crystal, space group, case, theory, remark, result, expt.
Hf2ZnSi, P-1, -, r²SCAN, -, D(E) averaged from about 0.4 eV below to about 0.4 eV above EF 0.509 states/eV per atom, -
Ga₂AlN₃, Pm, "neutral N-site vacancy (site 6 of 6), 24 atoms per supercell", EV93, -, calculated largest spacing between adjacent energy levels near the Fermi level 1.816 eV; calculated gap between the highest occupied and lowest unoccupied levels 0.000 eV, "Ga2AlN3 (alloy, P63mc): band gap = 4.09 eV (film, photoluminescence peak)"
Mn₂FeGaC, P4/mmm, "neutral Fe-site vacancy, 30 atoms per supercell", PBEsol+DMFT, -, max. long-lived d moment (PM state) 2.554 Bohr magnetons; maximum equal-time d-shell moment 3.003 Bohr magnetons, -
YAl, Cmcm, -, MACE-MPA-0 (machine-learned potential), -, formation energy per atom -0.4 eV/atom, -
Mg₂PtAl(112̄0), P6₃/mmc, 10.9-Å-thick slab, HSE06, -, work function Φ 4.3 eV, -
MoZnInF₆, P312, "neutral Cu in an interstitial position, 27 atoms per supercell", HSE06, doubtful, calculated largest spacing between adjacent energy levels near the Fermi level 1.597 eV, -
HfB (hafnium monoboride), Cmcm, "(001) surface, 11.2-Å-thick slab", HISS, -, work function Φ 3.2 eV, -
Sn3GeSi6, Cm, "neutral Sn vacancy (site 1 of 3), 30-atom cell", HSE06, "doubtful: the moment doesn't fit the electron count, so bands are partly filled on this k-mesh", calculated gap between the highest occupied and lowest unoccupied levels 0.000 eV; net μ_spin per cell 1.5 Bohr magnetons; maximum local spin moment 0.217 Bohr magnetons, -
FrCdP(100), P4/nmm, 6.7-Å-thick slab, HSE06, -, average nearest-neighbor distance 2.936 Å; distance between the top and bottom atomic planes of the slab 5.092 Å; separation of the closest pair of atoms 2.510 Å, -
Y₃N₂, R3̄m, "neutral Y-site vacancy (3-fold site), N-rich environment, 35 atoms per supercell", r²SCAN+SOC, -, E_form -0.1 eV, -
CsCl-type iron monosilicide, -, "In on the Si site, 1/16 substitution", PBEsol, -, substitutional energy 2.9 eV, -
La₆Pd₁₂PtZn₄, Im3̄m, distant pair, r²SCAN+rVV10, doubtful: it includes the strain energy of another functional's geometry, energy of the pair relative to the two isolated defects -0.005 eV, -
NaIrS₂, P3̄m1, -, PBEsol, -, cell volume per atom 18 Å^3/atom, -
ZrAu6Ag, C2/m, "neutral Zr-on-Ag antisite, 32-atom cell", r²SCAN, -, D(E) averaged from about 0.4 eV below to about 0.4 eV above EF 0.415 states/eV per atom, -
Ba3FeO4, R-3c, "Ga substituting for Fe, 1 in 4", PBEsol, -, maximum local spin moment 2.909 Bohr magnetons, -
ordered Hf₀.₅Ti₀.₅O₂, Pnc2, "neutral Ti-site vacancy, 24-atom host supercell, chemical potentials taken from the elemental phases", MS1, doubtful: it includes the strain energy of another functional's geometry, E_form 15.3 eV, -